First-principles data

r2SCAN+D3(BJ)-ATM predicts that a neutral Si vacancy (4-fold site) in Si2GeN4 [Imma] (28-atom cell, from the pure elements) has a ΔEf of 10.27 eV.
DFT (PBE) predicts that a (110)-oriented cubic CdS surface [F4̄3m] (8.2 Å thick film) has an E_vac − E_VBM of 5.97 eV. When CdS (phase not stated) is measured, the ionisation energy is 6.7 eV (single crystal, (110) face, 1x1 surface).
HSEsol predicts that the (0001) surface of Mo3InTe3 [P63/m] (9.2 Å film) has a calculated Eg of 0.45 eV. As measured, bulk Mo3InTe3 (P63/m) has a band gap of 0 eV (a metal, no gap).
LAK predicts that a sheet of CdCl2 has an electron affinity χ of 3.59 eV.
DFT (PBE) predicts that the (100) surface of Pt2Si [I4/mmm] (9.8 Å film) (remark: doubtful) has a DOS within ~0.2 eV of EF of 0.430 states/eV per atom.
DFT (r2SCAN) gives AlF3 [Pm-3m] (remark: doubtful) an orientationally averaged effective hole mass (harmonic average) of 2.226 m_e.
DFT (PBEsol) predicts that a (010)-oriented beta-GaLiO₂ surface (9.6 Å thick film) has a calculated Eg of 2.83 eV. Experiment gives bulk GaLiO2 (orthorhombic, Pna21) a band gap of 5.6 eV.
DFT (LDA) gives CuSe2 [Pa-3] a unit cell dimension a of 5.988 angstrom, a theoretical density of 6.853 g/cc, a mean nearest-neighbour distance of 2.403 angstrom and a shortest interatomic distance of 2.352 angstrom. Experiment gives it a = 6.123 Å.
hybrid DFT (HSE06) gives Cd₂PI [P3m1] a calculated largest eigenvalue gap in the neighborhood of the Fermi level of 0.931 eV and a calculated E_gap (HOMO-LUMO) of 0.931 eV.
r2SCAN+SOC predicts that chlorine incorporated on the nitrogen sublattice in rock-salt ThN [Fm3̄m] (substitution level 1/16) (remark: doubtful: it includes the strain energy of another functional's geometry) has an energy of substitution of 1.53 eV.
PBE+D3(BJ) predicts that a 2D sheet of SnSSe [C2/m] (number of layers: 2) has a mean nearest-neighbour distance of 2.631 angstrom, a geometric thickness (center to center of the outermost atoms) of 9.231 angstrom and an average interlayer spacing of 5.966 angstrom.
DFT (PBEsol) predicts that a neutral tungsten vacancy in a sheet of WTe₂ (Te-rich limit, 36-atom supercell) (remark: doubtful) has a ΔEf of 3.30 eV.
WC gives rock-salt PbSe a calculated Eg of 0.15 eV. Experimentally, it has a band gap of 0.27 eV (powder, diffuse reflectance).
hybrid DFT (HSE06) predicts that a sheet of AuScSSe [P3m1] (2 layers) has a calculated Eg of 0.33 eV.
DFT (PBE) predicts that a (001)-oriented W₂Ta surface [Fmmm] (20.2 Å thick film) (remark: doubtful: it includes the strain energy of another functional's geometry) has a surface formation energy of 3.24 J/m^2.
DFT (PBE) predicts that a (110)-oriented Ti₂HfN₂O surface [I4mm] (6.5 Å thick film) has a workfunction of 2.27 eV.